Calculated properties

rev-vdW-DF2 gives SnGeBi4Te8 in #12 an avg. interlayer spacing of 13.86 angstrom.
SevenNet-l3i5+D3(BJ) (machine-learned potential) predicts that In2Ga2STe3 in #156 has a Hill-averaged shear modulus GH of 10.67 GPa, a Hill Young's modulus EH of 28.53 GPa, a c11 of 59.06 GPa, a c12 of 30.39 GPa, a c13 of 17.22 GPa and a c33 of 32.80 GPa.
r²SCAN gives Mg substituting for Cr in NaCrSe2 in R-3m (25% Mg) an a-axis length of 3.759 angstrom, a c-axis length of 20.66 angstrom, an average bond length at the dopant site (6 nearest neighbors) of 2.672 angstrom and a change in average atomic volume of 1.713 %.
optB88-vdW gives Ga4PN3 in #215 an E_f of -0.44 eV per atom.
PBE+D3(BJ) gives a 2D form of InS an EA of 3.67 eV.
PBE predicts that the (001) surface of NaTl in Fd-3m (7.5 Å film) (remark: doubtful) has an electronic DOS in a window of about ±0.2 eV centered on the Fermi energy of 0.582 states/eV per atom.
SevenNet-0 (machine-learned potential) predicts that alpha-Ga2O3 in R-3c has a bulk modulus B0 of 202 GPa. As measured, it has a bulk modulus of 220 GPa (powder, synchrotron X-ray diffraction in a diamond-anvil cell).
LAK predicts that Pd substituting for Ru (Pd_Ru) in RuCu2Al6 in #164 (on 1 of 4 sublattice sites) (remark: doubtful: it includes the strain energy of another functional's geometry) has a ΔE_sub of -0.79 eV.
PBEsol gives the (11-20) surface of In2Ga3P5 in R3m (4.0 Å film) a γ_surf of 0.59 J m-2.
PBEsol predicts that L12 Fe3Ga in Pm-3m has an E_f of -0.14 eV per atom.
PBE predicts that Au2O3 in #43 has a calculated lowest direct band-gap energy E_dir of 1.212 eV.
PBE predicts that SnSiC2 in #160 has a V/N of 13.4 Å³ per atom.
PBEsol predicts that Co2InSb (100) in #4 (14.8 Å thick film) has a magnetic moment per atom of 0.20 μ_B/atom.
LDA gives I substituting for S in 3R-Ta2CS2 in R-3m (1 in 14) (remark: doubtful: it includes the strain energy of another functional's geometry) a ΔE_sub of 0.93 eV.
rev-vdW-DF2 gives L12 Pd3Au a mixing energy relative to Pd and Au in the Fm-3m structure of -56.08 meV per atom.
PBE gives WMoN2 (11-20) in #156 (5.8 Å thick film) an EA of 3.82 eV.
LDA predicts that N substituting for Se (6-fold site) in a sheet of Sb2SeTe2 (1 in 4) (remark: doubtful) has an E_vac − EF of 5.32 eV.
PBEsol predicts that Hf substituting for Ti in Ti in Fm-3m (1 in 27) has an electronic DOS in a window of about ±0.4 eV centered on the Fermi energy of 1.702 states/eV per atom.
LDA gives bcc K (001) (5.2 Å thick film) (remark: doubtful) an electronic DOS in a window of about ±0.2 eV centered on the Fermi energy of 0.845 states/eV per atom.
PBEsol predicts that Bh CoPt (11-20) (9.4 Å thick film) has an average nearest-neighbor distance of 2.480 angstrom, a film thickness measured between the outermost atomic centers of 7.985 angstrom and a smallest interatomic separation of 2.364 angstrom.
PBEsol predicts that the (10-10) surface of ZrN in P63/mmc (8.2 Å film) has an average nearest-neighbor distance of 2.224 angstrom, a film thickness measured between the outermost atomic centers of 6.867 angstrom and a smallest interatomic separation of 2.189 angstrom.
PBEsol gives the (100) surface of ThOSe in P4/nmm (8.0 Å film) an ionization potential (IP) of 4.57 eV.
optB88-vdW gives neutral S on the Se site (S_Se) (site 1 of 3) in Ta2W2S5Se3 in #8 (24-site supercell) an electronic DOS in a window of about ±0.4 eV centered on the Fermi energy of 0.434 states/eV per atom.
PBEsol+D3 predicts that 4H-ZnS (10-10) (10.0 Å thick film) has an ionization potential (IP) of 5.95 eV. Measurements on ZnS (phase not stated) find an ionisation energy of 7.5 eV (photothreshold).
LDA predicts that a 2D form of SnGeSe4 in #10 (1L nanosheet) (remark: doubtful: it includes the strain energy of another functional's geometry) has an E_f of -0.17 eV per atom.
PBE predicts that GeSi3O8 in #5 has an electron effective mass of 0.65 m₀.
MACE-MPA-0 (machine-learned potential) predicts that Ta2NbCN2 in #38 has a V/N of 11.6 Å³ per atom.
PBE gives chalcopyrite CuBS2 an a-axis length of 5.031 angstrom, a c-axis length of 9.077 angstrom, a theoretical density of 4.003 g/cm3, an average nearest-neighbor distance of 2.039 angstrom and a smallest interatomic separation of 1.956 angstrom. As measured, it has a = 5.044, c = 8.947 Å (powder X-ray diffraction).
PBEsol predicts that O substituting for N (site 4 of 4) in Sn3N4 in P31c (1 in 16) has a calculated gap between the highest occupied and lowest unoccupied levels of 0.000 eV.
RPBE gives InGaAlAs3 in Pmm2 a calculated largest gap near EF of 0.646 eV and a calculated gap between the highest occupied and lowest unoccupied levels of 0.646 eV.
PBEsol predicts that Zn substituting for Ag (Zn_Ag) in Ag2O in #134 (-0.8% biaxial strain in the (001) plane, 1/16 doping) has a ΔE_sub of -1.07 eV.
r²SCAN gives ScGaAl2N4 in #6 an a-axis length of 5.151 angstrom, a b-axis lattice constant of 3.220 angstrom and a c-axis length of 5.597 angstrom.